First-principles data

r2SCAN meta-GGA gives the (100) surface of BaCuPS4 (I-4) (16.9 Å film) a calculated smallest direct gap of 2.359 eV.
HSE06 hybrid DFT predicts that the MgTe4Y2 (010) surface (C2/m) (10.6 Å film) has a calculated smallest direct gap of 2.115 eV.
r2SCAN meta-GGA gives the Al3As2InP2 (11-20) surface (R3m) (6.0 Å film) a calculated smallest direct gap of 0.809 eV.
r2SCAN+D4 gives the CdO3Zn2 (100) surface (I-4m2) (6.6 Å film) a calculated smallest direct gap of 1.103 eV.
HSEsol gives the KNbO3 (10-11) surface (R-3) (9.1 Å film) a calculated smallest direct gap of 5.474 eV.
HISS predicts that the S2SnSr (100) surface (Pmn2_1) (10.4 Å film) has a calculated smallest direct gap of 1.288 eV.
r2SCAN+D3(BJ)+SOC gives Cu2HgSSe3Si (Cm) a calculated smallest direct gap of 0.372 eV.
HSE03 gives the (11-20) surface of FrK2H3 (P-3m1) (8.3 Å film) a calculated smallest direct gap of 2.970 eV.
HISS gives F3InTl (C2/m) a calculated smallest direct gap of 4.180 eV.
HSE06 hybrid DFT predicts that the (010) surface of Ba2Cu2HfS5 (C2/m) (7.8 Å film) has a calculated smallest direct gap of 2.325 eV.
BEEF-vdW predicts that the GaN2Sc (010) surface (C2/m) (7.7 Å film) (remark: doubtful: the cell's symmetry or starting geometry may have kept it from a lower structure) has a calculated smallest direct gap of 0.346 eV.
When Ga0.2In0.8N (alloy, P63mc) is measured, the band gap is 0.98 eV (film, 10 K, photoluminescence). HSEsol predicts that the GaIn4N5 (100) surface (Imm2) (5.2 Å film) has a calculated smallest direct gap of 1.492 eV.
HISS gives the As3BGa2 (100) surface (I-4m2) (3.8 Å film) a calculated smallest direct gap of 2.269 eV.
r2SCAN meta-GGA gives the Ca2CrN3 (100) surface (P-1) (4.7 Å film) a calculated smallest direct gap of 0.906 eV.
HSE06+D3 gives a 2D sheet of Hf3S5Te (P31m) (4 layers) a calculated smallest direct gap of 2.008 eV.
HSE06 hybrid DFT gives the O3PRb (100) surface (P2_1/c) (11.9 Å film) a calculated smallest direct gap of 6.405 eV.
Experiment gives bulk O3RuY (Pnma) a band gap of 0.07 eV (temperature dependence of resistivity). DFT (PBEsol) gives the perovskite O3RuY (100) surface (5.8 Å film) a calculated smallest direct gap of 0.267 eV.
HSE06 hybrid DFT predicts that the (010) surface of TlInTiF6 (Cm) (6.0 Å film) has a calculated smallest direct gap of 4.060 eV.
HSE06 hybrid DFT predicts that SrSiV2O8 (P-3) has a calculated smallest direct gap of 4.540 eV and a hole mass (harmonic mean over directions) of 1.711 m_e.
Experimentally, bulk NOTa (P21/c) has a smallest direct gap of 2.67 eV (powder, optical). HSEsol gives the β-NOTa (100) surface (P2_1/c) (9.8 Å film) a calculated smallest direct gap of 2.659 eV.
HISS predicts that the (010) surface of SrCaO4 (C2/m) (9.5 Å film) has a calculated smallest direct gap of 4.613 eV.
HSE06+D3 predicts that a sheet of Hf3ZrTiSe10 (Cm) (1 layer) has a calculated smallest direct gap of 0.967 eV.
HSE06 hybrid DFT gives the Cl2H2MgO (100) surface (Pnma) (8.8 Å film) a calculated smallest direct gap of 6.313 eV.
PBEsol+D3(BJ) gives the (110) surface of SrAuAs (I41md) (12.4 Å film) a calculated smallest direct gap of 0.329 eV.
evGW0@r2SCAN predicts that SbSeCl (P63mc) has a calculated smallest direct gap of 1.733 eV.
HSE06 hybrid DFT predicts that the Ag2GeIn2O6 (010) surface (C2/m) (9.5 Å film) has a calculated smallest direct gap of 1.803 eV.
HISS+SOC predicts that a 2D sheet of SbScSe2Te (Cm) (1 layer) has a calculated smallest direct gap of 1.669 eV.
DFT (PBEsol) predicts that the AcNaPo2 (11-20) surface (R-3m) (7.2 Å film) has a calculated smallest direct gap of 0.705 eV.
HSE06+D3(BJ) gives a 2D sheet of Al3B5N5P3 (Cm) (1 layer) a calculated smallest direct gap of 2.980 eV and a hole mass (harmonic mean over directions) of 0.308 m_e.
DFT (PBEsol) gives Mg2Cd3Se3Te2 (R3m) a calculated smallest direct gap of 0.343 eV.
HSE06 hybrid DFT predicts that the Al2PSb (110) surface (I-42d) (6.2 Å film) has a calculated smallest direct gap of 0.650 eV.
HISS+SOC gives the BiMgO3 (11-20) surface (R-3) (8.4 Å film) a calculated smallest direct gap of 2.741 eV.